With DFT-PBEsol, we obtain for ErS2 (P4/nmm, No. 129) a formation energy per atom of -1.78 eV per atom.

Calculations on NdZn2Si2 (I4/mmm, No. 139) with DFT-r2SCAN yield a formation energy per atom of -0.42 eV per atom.

With r2SCAN+U, we obtain for Mn5O8 (R-3m, No. 166) an atomic volume of 10.7 Å^3/atom. When Mn5O8 (C2/m) is measured, the volume is 10.42 Å³/atom (diffraction).

With DFT-r2SCAN, we obtain for KC9 (R-3m, No. 166) a crystal density of 1.94 g/cm3, an E_hull (compound itself excluded from the hull) of 10 meV/atom, a cohesion energy of 6.97 eV per atom and a density of states at the Fermi level of 0.25 per eV per atom.

With DFT-HSE06, we obtain for Na2SrSbH (P4/mmm, No. 123) an atomic volume of 23.9 Å^3/atom.

With DFT-r2SCAN, we obtain for BaTa2V2O11 (R-3m, No. 166) a crystal density of 5.13 g/cm3, an E_hull (compound itself excluded from the hull) of -21 meV/atom and a cohesion energy of 6.65 eV per atom.

With DFT-r2SCAN, we obtain for WRe2B (Cmcm) a bulk elastic modulus of 378 GPa.

Calculations on HgZnTe2 (I-42d, No. 122) with DFT-r2SCAN yield a net spin moment of 0.00 μB per atom.